[r²SCAN] jeppeite (potassium hexatitanate): ΔEf = -3.21 eV/atom
[r²SCAN] platinum diselenide in P-3m1, #164: ΔEf = -0.46 eV/atom
[SCAN] Ruddlesden-Popper Sr2TiO4 in I4/mmm: ΔEf = -3.37 eV/atom [experiment: formation enthalpy -2287.8 kJ/mol, or -3.3874 eV/atom (tetragonal, 298 K)]
[DFT-LDA] tetragonal LaOCl in P4/nmm: ΔEf = -3.48 eV/atom [experiment: formation enthalpy -1018.8 kJ/mol, or -3.5197 eV/atom (tetragonal, 298 K)]
[r2SCAN+rVV10] DyVO4 in I41/amd: lattice constant a = 7.095 angstrom, lattice constant c = 6.258 angstrom [experiment: a = 7.145, c = 6.31 Å (zircon type)]
[AM05] monticellite (CaMgSiO4) in Pnma: calculated band gap = 4.82 eV
[LAK] RuO2 in Pa-3: elastic stiffness constant C33 = 410 GPa, elastic stiffness constant C44 = 162 GPa, elastic stiffness constant C66 = 162 GPa [experiment: C44 144 GPa (cubic Pa-3, Brillouin scattering)]
[RPBE] Fe3Al2Si4 in Cmcm, #63: magnetization M = 0.00 μB per atom
[HSEsol] Ba2SmInTe5 in Cmc21 (remark: 4f levels left out): calculated band gap = 1.32 eV
[BEEF-vdW, with its ensemble's spread] FeB-type thorium monosilicide: ΔEf = -0.69 eV/atom [experiment: formation enthalpy -30.6 kcal/mol (298 K)]
[GGA-PBE] ZnSb2O6 in P42/mnm: ΔEf = -1.36 eV/atom
[r2SCAN+D3] tungsten oxytetrachloride in I4, #79 (remark: D3 may have made this false; without LO-TO splitting): maximum zone-center phonon frequency (no LO-TO splitting) = 826 cm^-1
[MS2] diamond-cubic Ge in Fd-3m (remark: the same as without the splitting, since it has no polar mode): top Γ-point phonon frequency ν_max with the long-range dipole-dipole (LO-TO) correction = 297 cm^-1 [experiment: zone-centre LO phonon 302 cm⁻¹]
[PBE+D3] AgVO2(IO3)2 in Pccn: lattice constant a = 10.686 angstrom, lattice parameter b = 17.827 angstrom, lattice constant c = 14.101 angstrom
[r2SCANh] EuZn2P2 in P-3m1, #164: spin magnetic moment of Eu = 6.87 μB
[GGA-PBE] rock-salt EuS in Fm-3m: lattice constant a = 5.840 angstrom [experiment: a = 5.968 Å (rocksalt, 298.15 K)]